Crystal & Symmetry & Case & lab value & Functional & Remark & Result \\
\hline
AlSc$_2$Ga$_3$N$_6$ & P3m1 & uniaxial strain ε = +1% along [0001] & - & MACE-MPA-0 (machine-learned potential) & - & volume per atom 10.2 Å³/atom \\
Al$_4$Te$_2$SeS & P3m1 & constrained to the Ga$_4$Te$_2$SeS lattice & - & PBEsol+D3 & - & hole conductivity effective mass (directional harmonic mean) 0.258 m0 \\
PbZrO3 & P4mm & on the lattice of PbTiO3 & - & GGA-PBEsol & - & calculated band-gap energy 2.06 eV \\
quicklime (CaO) & Fm$\bar{3}$m & constrained to the SrO lattice & unstrained CaO (NaCl structure, Fm-3m): smallest direct gap = 6.88 eV (2 K, at X) & r²SCAN & - & calculated direct gap E$_g$,dir 3.803 eV \\
MnP-type nickel monosilicide & - & at a pressure of 15 GPa & NiSi (Pnma): highest zone-centre phonon = 398 cm⁻¹ (film, Raman scattering at room temperature) & PET-OMAD-S (machine-learned potential) & without LO-TO splitting & maximum zone-center phonon frequency (no LO-TO splitting) 444 cm⁻¹ \\
InGa$_3$Al$_2$N$_6$ & P$\bar{4}$m2 & -1.5% (110) biaxial strain & - & GGA-PBE & - & strain energy 4.139 meV atom⁻¹; mean in-plane stress σ$_∥$ (positive = tensile) -3.768 GPa \\
ordered Si$_{0.5}$Ge$_{0.25}$Sn$_{0.25}$ & P$\bar{4}$m2 & +2.4% (001) biaxial strain & - & GFN1-xTB (tight binding) & - & volume per atom 25.4 Å³/atom \\
Bi$_2$Sb$_2$SeTe$_5$ & - & two-dimensional (2D) nanosheet, uniaxial strain ε$_{xx}$ = +3%, x ∥ shortest lattice vector & - & GGA-PBEsol & - & VBM depth below vacuum 5.24 eV \\
Sn3Si7 & R3m & -1.6% biaxial strain in the (0001) plane & - & r²SCAN & - & volume per atom 23.7 Å³/atom \\
As$_4$P$_3$Cl$_3$ & Pc & +1.5% (001) biaxial strain & - & HSE06@PBE & - & calculated direct gap E$_g$,dir 1.222 eV \\
ordered Ge$_{0.5}$Si$_{0.5}$C & P$\bar{6}$m2 & - & - & LDA & - & lowest Γ-point phonon frequency excluding acoustic modes (imaginary reported as negative) 48.10 cm⁻¹ \\
YGa3 & Pm-3m & - & - & SCAN & - & volume per atom 19.0 Å³/atom \\